First-principles data

tetragonal TaPd12Zn3 (P4/mmm) by DFT (r2SCAN) → states at Fermi level with spin-orbit coupling 0.81 per eV per atom
orthorhombic WMo2 (Cmcm) by DFT (r2SCAN) → states at the Fermi level 0.53 per eV per atom
orthorhombic Li2ScTiO4 (Imm2) by r²SCAN+U → net moment 0.0 μB/atom
EuPd(IO3)4 (P1) by DFT (r2SCAN) → field gradient Vzz (Eu) 13.5 ×10²¹ V/m², field gradient's asymmetry (Eu) 0.58, quadrupole coupling size (Eu) 296 MHz, highest NQR line (Eu) 83.9 MHz
hexagonal Ti2VNi12Al (P-6m2) by DFT (r2SCAN) → unscreened plasma energy of free electrons 1.63 eV, least unscreened plasma energy over polarisations 1.50 eV, lowest plasmon 13.32 eV, plasmonic quality −ε1/ε2 at 633 nm 0.06, sunlight absorbed by an opaque piece 35 %, daylight through a 10 nm film 11 %
monoclinic Ba2BiPdO6 (C2/m) by DFT (r2SCAN) → electron density of states mass 6.6 m_e, effective density of conduction states at 300 K 4.3e+20 per cm³, distance to the next conduction band of its spin 1.25 eV, hole mass 3.1 m_e, hole density of states mass 6.1 m_e, effective density of valence states at 300 K 3.8e+20 per cm³
KInP2S7 (C2) by DFT (r2SCAN) → elastic constant (C11) 65.3 GPa, elastic constant (C12) 15.8 GPa, elastic constant (C13) 7.8 GPa, elastic constant (C22) 45.2 GPa, elastic constant (C23) 6.8 GPa, elastic constant (C33) 22.4 GPa
hexagonal LaNiP (P63/mmc) by DFT (r2SCAN) → shear modulus 48.3 GPa, Young's modulus 127 GPa, Poisson ratio 0.31, density 6.60 g/cm³, hydrostatic bulk modulus 112 GPa, universal anisotropy index 0.08
monoclinic Ag2RhF6 (P21/c) by DFT (r2SCAN) → states at the Fermi level per eV per atom of its element (Ag 4d) 0.59, states at the Fermi level per eV per atom of its element (Rh 4d) 1.66, states at the Fermi level per eV per atom of its element (F 2p) 0.19
CaMgSi (Pnma) by GW (G₀W₀@HSE06) → computed band gap 0.5 eV; vs expt.: band gap 0.26 eV (photoemission)
triclinic Rb3VF6 (P-1) by r²SCAN+U → net moment 0.2 μB/atom
hexagonal Zr3Ti3GeSi2 (P-62m) by DFT (r2SCAN) → resistivity times mean free path along worst axis 52.7 ×10⁻¹⁶ Ω m²